Computed values

orthorhombic ScRu₃Au intermetallic [Pbcm] / r2SCAN meta-GGA / average volume per atom 15.6 Å³/atom
hexagonal manganous sulfide [P6₃/mmc] / r2SCAN+rVV10 / average volume per atom 16.8 Å³/atom [measured: MnS (F-43m): volume = 21.95 Å³/atom (diffraction)]
tetragonal Li₂LaFe₄As₄ (lithium lanthanum iron arsenide) [I4/mmm] / r2SCAN meta-GGA / magnetic moment per atom 0.00 μB per atom
orthorhombic YIn₃O₆ (yttrium indium oxide) [Pcca] / r2SCAN meta-GGA / mass density 6.48 g/cm³ / E_hull (compound itself excluded from the hull) 23 meV per atom / atomisation energy per atom 5.17 eV atom⁻¹
hexagonal GaNbWS₅ (gallium niobium tungsten sulfide) [P6₃mc] / r2SCAN+rVV10 (remark: the magnetic order is undecided) / site magnetic moment (max.) 0.24 Bohr magnetons / spontaneous magnetization 0.03 T / abs(P(EF)) 74 % / energy gain of the FM state over the most stable alternative spin configuration -2 meV per magnetic atom
triclinic MgRu intermetallic [P1] / r2SCAN meta-GGA / formation energy from the elements -0.06 eV atom⁻¹
monoclinic Ba₄Sb₂O₉ [P2₁/c] / r2SCAN meta-GGA / magnetic moment per atom 0.00 μB per atom
tetragonal NaCaAs (sodium calcium arsenide) [P4/nmm] / r2SCAN meta-GGA / average volume per atom 24.5 Å³/atom
tetragonal PrCoH (praseodymium cobalt hydride) [I4₁/amd] / r2SCAN meta-GGA (remark: 4f moments left out) / site magnetic moment (max.) 1.76 Bohr magnetons / spontaneous magnetization 0.28 T / abs(P(EF)) 10 % / energy gain of the FM state over the most stable alternative spin configuration 11 meV per magnetic atom
LaTcO2N [Pnma] / HSE06 hybrid DFT / formation energy from the elements -1.91 eV atom⁻¹
trigonal Ga₅BiP₄ (gallium bismuth phosphide) [P3m1] / r2SCAN+rVV10 / mass density 5.27 g/cm³ / E_hull (compound itself excluded from the hull) 63 meV per atom / atomisation energy per atom 3.54 eV atom⁻¹ / D(EF) 0.11 per eV per atom
tetragonal Co₂Be intermetallic [I4/mmm] / r2SCAN meta-GGA / bulk modulus K 197 GPa